GaAg3Sr in I4mm, (100) surface, 9.4 Å film; optB88-vdW; work function: 3.81 eV
Si2C in I-4m2, substitutional As impurity at the Si site (next to 4 C), 1 in 20; PBEsol+SOC; electronic DOS in a window of about ±0.4 eV centered on the Fermi energy: 0.220 states/eV per atom
Co2Ni3 in I4/mmm, (101) surface, 9.7 Å film; r²SCAN+rVV10; work function: 4.52 eV
CaPb2O2Cl2 in C2/m, sheet, 2 layers; rVV10; cleaving energy: 0.42 J/m^2
chalcopyrite MgSiP2 in I-42d, Ru substituting for Si, 1 in 10; DFT-HSE06; theoretical maximum bandgap in the neighbourhood of the Fermi energy: 1.392 eV; theoretical highest occupied to lowest unoccupied eigenvalue gap: 1.392 eV; vs observed: undoped MgSiP2 (chalcopyrite, I-42d): band gap 2.34 eV (UV-vis-NIR transmittance)
Co3FeMg2 in R-3m; HSE12; electronic DOS in a window of about ±0.4 eV centered on the Fermi energy: 0.206 states/eV per atom; spin polarization near EF: 17.43 %; largest local magnetic moment (spin contribution): 3.346 μB
Ca2W2N5 in C2/m, (001) surface, 11.4 Å film; DFT-r2SCAN; average nearest-neighbor distance ⟨dNN⟩: 1.978 Å; film thickness t from the outermost nuclear positions: 10.27 Å; shortest nearest-neighbor distance: 1.761 Å
In3AuZr4 in P4/mmm, substitutional Hf impurity at the Zr site (next to 8 In and 4 Zr), 1 in 16; DFT-r2SCAN; unit cell dimension a: 3.139 Å; unit-cell edge length c: 17.29 Å; ⟨dNN⟩ (dopant site, 12-fold coordination): 3.136 Å; relative change in volume per atom: -0.173 %